| Formula | Symmetry | System | Method | Volume per atom [Å³ per atom] | experiment |
|---|---|---|---|---|---|
| Ga1 O4 Sb1 | #65 | - | r²SCAN | 10.8 | - |
| Li2 Pt1 Sb1 | #216 | - | r²SCAN | 15.7 | - |
| Cl1 Li1 S1 Sr1 | #123 | - | r²SCAN | 24.5 | - |
| Cl2 O2 W1 | #26 | - | r2SCAN+rVV10 | 23.5 | - |
| LiPb2InS4 | C2/m | - | r2SCAN+rVV10 | 22.6 | - |
| B1 Bi1 O3 | #14 | - | HSE06 | 13.3 | volume = 13.07 Å³/atom (diffraction) |
| Be1 F4 Li2 | #40 | - | r2SCAN+rVV10 | 12.4 | Be1 F4 Li2 (R-3): volume = 10.82 Å³/atom (diffraction) |
| K4 P4 Ti1 W1 | #23 | - | r2SCAN+rVV10 | 28.4 | - |
| AgGeTaO5 | C2/c | - | r²SCAN | 13.2 | - |
| Na2 S4 Sn1 Zn1 | #82 | - | r²SCAN | 24.6 | - |
| Cd1 Ga2 Se4 | #166 | - | r2SCAN+D4 | 25.0 | Cd1 Ga2 Se4 (I-4): volume = 25.28 Å³/atom (diffraction) |
| Er1 Mg2 Sr1 | #123 | - | r²SCAN | 31.2 | - |
| VO2F | Pc | - | r²SCAN | 12.8 | - |
| Br1 Cs1 I6 Rb2 | #8 | - | r2SCAN+rVV10 | 43.9 | - |
| Br1 Te2 Tl2 | #139 | - | r2SCAN+rVV10 | 33.9 | - |
| B1 Cs1 N2 Na2 | #139 | - | r²SCAN | 16.6 | - |
| Li1 Mo1 O3 | #44 | - | r²SCAN | 10.4 | - |
| Na4 Sb3 Sn1 | #25 | - | r2SCAN+rVV10 | 25.9 | - |
| LaNiAl4Ge2 | R-3m | - | r²SCAN | 19.5 | - |
| CsTaO3 | Cmcm | - | r²SCAN | 21.7 | - |
| Na2 Se2 Zn1 | #122 | - | r²SCAN | 22.9 | - |
| SrRhP | P-6m2 | - | PBEsol | 21.0 | - |
| Li4 N6 Si2 Sr3 | #12 | - | r2SCAN+rVV10 | 12.5 | - |
| Nb2O5 | Cmm2 | no spin | r²SCAN | 14.0 | Nb2O5 (C2/c): volume = 11.91 Å³/atom (diffraction) |
| N2 Sc1 Ti1 | #166 | - | r²SCAN | 10.3 | - |
| Hf1 O2 | #31 | - | LDA | 10.8 | Hf1 O2 (P21/c): volume = 11.53 Å³/atom (diffraction) |
| Cl3 Li1 Ra1 | #221 | - | r2SCAN+rVV10 | 23.4 | - |
| SrMg2Si2 | I4/mmm | - | r²SCAN | 22.6 | - |
| Au1 Pd1 | #187 | - | r²SCAN | 16.2 | - |
| Pd1 S2 Se2 Zr1 | #166 | no spin | r2SCAN+rVV10 | 22.8 | - |
| B1 Br1 O3 Pb2 | #150 | - | r2SCAN+rVV10 | 20.3 | - |
| Cl1 I1 Lu2 O2 | #129 | - | rev-vdW-DF2 | 19.4 | - |